Calculations on W2NbTa (space group P2/m) with SevenNet-0 (machine-learned potential) (remark: without LO-TO splitting) yield a highest optical phonon frequency at Γ of 197 cm⁻¹.
Calculations on BAlN2 (space group P3m1) with GGA-PBE (remark: without LO-TO splitting) yield a highest optical phonon frequency at Γ of 1003 cm⁻¹.
Calculations on AlCo2Nb (space group P4/mmm) with GGA-PBEsol (remark: without LO-TO splitting) yield a highest optical phonon frequency at Γ of 331 cm⁻¹.
Calculations on 2H-tungsten ditelluride with optB88-vdW (remark: without LO-TO splitting) yield a highest optical phonon frequency at Γ of 232 cm⁻¹.
Calculations on Ni2Co2Ti3Si5 (space group Pmm2) with MACE-MPA-0 (machine-learned potential) (remark: without LO-TO splitting) yield a highest optical phonon frequency at Γ of 332 cm⁻¹.
With RPBE, we obtain for cubic silver oxide (space group Pn-3m) (remark: without LO-TO splitting) a highest optical phonon frequency at Γ of 490 cm⁻¹. Experiment gives Ag2O (Pn-3m) a highest zone-centre phonon of 540 cm⁻¹ (powder, 300 K, far-infrared absorption).
With PET-MAD-S 1.6+D3(BJ) (machine-learned potential), we obtain for SbTaF8 (space group Cmmm) (remark: without LO-TO splitting) a highest optical phonon frequency at Γ of 699 cm⁻¹.
With PBE+D3(BJ), we obtain for AlGaSb2 (space group P3m1) (remark: without LO-TO splitting) a highest optical phonon frequency at Γ of 320 cm⁻¹.
Calculations on GaIn2Sb2As (space group P3m1) with SevenNet-0 (machine-learned potential) (remark: without LO-TO splitting) yield a highest optical phonon frequency at Γ of 188 cm⁻¹.
Calculations on InBAs2 (space group P-4m2) ((001)-plane biaxial strain: +4.5%, cell clamped out of plane) with PET-OMAD-S (machine-learned potential) (remark: without LO-TO splitting) yield a highest optical phonon frequency at Γ of 522 cm⁻¹.
With MACE-MPA-0 (machine-learned potential), we obtain for Cd2MgPAs (space group P3m1) (remark: without LO-TO splitting) a highest optical phonon frequency at Γ of 202 cm⁻¹.
Calculations on GaIn3Se3S (space group P3m1) with SevenNet-l3i5+D3(BJ) (machine-learned potential) (remark: without LO-TO splitting) yield a highest optical phonon frequency at Γ of 270 cm⁻¹.
With GGA-PBEsol, we obtain for TiNi4GeO8 (space group F-43m) (remark: not the ground state; without LO-TO splitting) a highest optical phonon frequency at Γ of 712 cm⁻¹.
With SevenNet-l3i5 (machine-learned potential), we obtain for Al2InSb3 (space group P3m1) ([0001] axis strained uniaxially by -0.5%) (remark: without LO-TO splitting) a highest optical phonon frequency at Γ of 271 cm⁻¹.
With PET-OMat-S (machine-learned potential), we obtain for TaNiN2 (space group P-6m2) (remark: without LO-TO splitting) a highest optical phonon frequency at Γ of 545 cm⁻¹.
With GGA-PBEsol, we obtain for Sc2GaN3 (space group I4/mmm) (-3.6% uniaxial strain along [001]) (remark: without LO-TO splitting) a highest optical phonon frequency at Γ of 729 cm⁻¹.